Calculated properties

InGa3TeSe2S (Cm) by rVV10 -> average electron effective mass 0.11 m_e
TiPd6In (P4/mmm) by DFT (PBEsol) -> electronic DOS in a window of about ±0.2 eV centered on the Fermi energy 0.460 states/eV per atom, Voigt–Reuss–Hill shear modulus 72.21 GPa, VRH Young's modulus 191.9 GPa, elastic stiffness c11 246.9 GPa, elastic stiffness c12 162.5 GPa, elastic stiffness c13 155.3 GPa
ordered Cs₀.₅Rb₂.₅CO₃F (Pm) by DFT (PBEsol) -> volume per atom 19 Å³ per atom
BeGaAlTe4 (I-4), +1.6% biaxial strain in the (001) plane, other dimensions held by PET-MAD-S 1.6+D3(BJ) (machine-learned potential) -> E_strain 3.837 meV per atom, mean in-plane stress (negative in compression) 1.301 GPa
SiGe (P4322), +2.4% uniaxial strain along [001] by DFT (PBEsol) -> calculated band-gap energy 0.3 eV [experiment: Si0.5Ge0.5 (alloy, amorphous): optical gap 1.43 eV (film, hydrogenated a-Si,Ge:H, about 50 at.% Ge, magnetron sputtered, Tauc plot)]
barium zinc silver silicide (BaZn₂AgSi) (I4mm) by SOGGA -> formation energy per atom -0.3 eV atom⁻¹
wurtzite zinc telluride by DFT (PBEsol) -> volume per atom 28 Å³ per atom [experiment: volume 27.59 Å³/atom (diffraction)]
Nb-V-Al compound Nb₆VAl (Cmmm) by DFT (PBEsol) -> electronic DOS in a window of about ±0.2 eV centered on the Fermi energy 1.122 states/eV per atom, Voigt–Reuss–Hill shear modulus 48.14 GPa, VRH Young's modulus 132.3 GPa, Poisson's ratio from the Hill-averaged bulk and shear moduli 0.374, polycrystalline longitudinal elastic wave velocity v_l 5.503 km/s, transverse acoustic velocity v_T in polycrystalline form 2.471 km/s
copper tin arsenide (CuSnAs₂) (I-42d) by SevenNet-0 (machine-learned potential) -> formation energy per atom 0.0 eV atom⁻¹
ordered GaP₀.₈Sb₀.₂ (R3m) by DFT (r2SCAN) (remark: doubtful: the gap is so narrow that the bands may be inverted) -> average electron effective mass 0.19 m_e
cubic BaFeO₃ (Pm-3m), +2.4% biaxial strain in the (111) plane by r2SCAN-L -> electronic DOS in a window of about ±0.2 eV centered on the Fermi energy 0.227 states/eV per atom, spin polarisation of the electronic states near the Fermi level 0.77 %, highest spin moment of any atom 3.100 μ_B, E_strain 13.00 meV per atom, mean in-plane stress (negative in compression) 7.169 GPa
Hg3ZnSeTe3 (Cm) by MACE-MPA-0 (machine-learned potential) -> lowest optical phonon frequency at Γ (imaginary shown as negative) 21.48 cm^-1
CaMgSeS (Amm2) by DFT (r2SCAN) -> highest Γ-point phonon frequency of the simulation cell 354.4 cm^-1
Ba-Ca-Pb-Bi compound BaCaPbBi (Pmmm) by MS-B86bl -> volume per atom 35 Å³ per atom
gallium monotelluride (R-3m), +1.5% uniaxial strain along [11-20] by r2SCAN+D3(BJ) -> lowest optical phonon frequency at Γ (imaginary shown as negative) 48.25 cm^-1
Hf₂TiSe₃S₃ (P1), at 3 GPa by DFT-LDA -> volume per atom 20 Å³ per atom
lanthanum ruthenium arsenide (LaRuAs₂) (R-3m) by hybrid DFT (HSE06) -> calculated band-gap energy 0.0 eV
Hf-Ir-Cu compound HfIrCu (Cmcm), -2.25% biaxial strain in the (010) plane by DFT (PBEsol) -> lowest optical phonon frequency at Γ (imaginary shown as negative) 83.47 cm^-1
BiHAt₂ (P6₃/mmc) by r2SCAN+D3(BJ) -> harmonic average of the effective mass of holes over crystal directions 0.253 m_e
ordered W₀.₇₅Mo₀.₂₅Te₂ (P-6m2) by r2SCAN+rVV10 -> density 8.986 g cm⁻³, avg. NN distance r_NN 2.722 angstrom, cell parameter a 3.540 angstrom, cell parameter along the c axis 28.41 angstrom, average distance from the Te site to its 3 nearest neighbors 2.722 angstrom
ordered Ru₂CS₀.₅Se₀.₅ (P-6m2) by DFT (r2SCAN) -> electronic DOS in a window of about ±0.2 eV centered on the Fermi energy 0.591 states/eV per atom
ordered AlP₀.₅Sb₀.₅ (Pmc2₁), +2.4% uniaxial strain along [001] by HISS -> calculated band-gap energy 1.8 eV
Pt-Mg-Ga compound Pt₂MgGa (P4/mmm) by DFT (PBEsol) -> bulk modulus B_0 161 GPa
ordered Fe₂Sb₀.₅As₀.₅ (Imma) by PBEsol+SOC -> net spin moment 1.4 Bohr magnetons per atom